formula & symmetry & case & theory & remark & result & experiment \\
\hline
anatase-phase TiO₂ with 2 Ti replaced by La and 2 O replaced by Cl in a cell of 8 formula units & - & most stable configuration found, cell and ions fully relaxed, P1̄ symmetry, ideal anatase axes (a ≤ b) & r2SCAN+rVV10 & not checked against measurements; the anatase cell is probably only metastable; the anatase cell is partly reconstructed & lattice constant a 3.893 Å; lattice constant b 3.936 Å; lattice constant c 11.119 Å; volume per formula unit 41.47 Å³; largest deviation of a cell angle from 90° 11.6 degrees & - \\
layered hexagonal AlN doped with 41.7 cat% In, held flat & - & zero stress, one Al₂₈In₂₀N₄₈ special quasirandom structure (SQS) & r2SCAN & not checked against measurements & lattice constant a 3.468 Å; lattice constant c 4.577 Å & - \\
Ta₅Ge₃ & I4/mcm & - & r2SCAN & - & lattice constant a 10.108 Å; lattice constant c 5.158 Å & a = 6.6, c = 12.01 Å (α, tetragonal) \\
ZrO₂ (polar orthorhombic, Pca2_1) co-doped with La on 12.5% and Ce on 6.25% of cation sites, with charge-compensating vacancies on 3.12% of the O sublattice & - & zero stress, one Zr₂₆La₄Ce₂O₆₂ special quasirandom structure (SQS) & PBEsol & not checked against measurements; the polar phase is strongly distorted & lattice constant a 5.276 Å; lattice constant b 5.172 Å; lattice constant c 5.175 Å & - \\
A15 trimolybdenum silicide & Pm3̄n & - & PBEsol & - & lattice constant a 4.8609 Å & a = 4.89 Å \\
wurtzite AlN with Mg and Zr substituting for 25% and 25% of all cations, respectively, and successively filling neighboring (0001) planes & - & fully relaxed Al₂₄Mg₁₂Zr₁₂N₄₈ supercell & LDA & not checked against measurements & lattice constant a 3.250 Å; lattice constant c 5.204 Å & - \\
ZrO₂ (polar orthorhombic, No. 29) doped with Nb on 6.25% of cation sites and N on 3.12% of anion sites & - & zero stress, one Zr₃₀Nb₂O₆₂N₂ special quasirandom structure (SQS) & r2SCAN & not checked against measurements & lattice constant a 5.287 Å; lattice constant b 5.061 Å; lattice constant c 5.094 Å & - \\
L12 Al3Zr & Pm-3m & - & RPBE & - & lattice constant a 4.132 Å & a = 4.05 Å (L1_2, precipitate in Al-Li alloys) \\
perovskite SrZrO3 & - & (001) film at +1% biaxial strain, space group Pnma, pseudocubic axes a ≤ b & LDA & not checked against measurements & lattice constant a 4.096 Å; lattice constant b 4.096 Å; lattice constant c 4.022 Å; volume per formula unit 67.47 Å³; mean bond angle at the anions that join octahedra 154.6 degrees & - \\
La10Si8O3 & P6/mmm & - & r2SCAN & - & lattice constant a 10.984 Å; lattice constant c 4.680 Å & a = 10.975, c = 4.68 Å (298 K, diffraction) \\
wurtzite GaN with 12.5% Sr and 12.5% Ge on the cation sublattice & - & zero stress, one Ga₃₆Sr₆Ge₆N₄₈ special quasirandom structure (SQS) & HSE06 & not checked against measurements & lattice constant a 3.277 Å; lattice constant c 5.296 Å & - \\
wurtzite AlN doped with 50% In on the cation sites & - & zero stress, one Al₂₄In₂₄N₄₈ special quasirandom structure (SQS) & LDA & not checked against measurements & lattice constant a 3.290 Å; lattice constant c 5.308 Å & - \\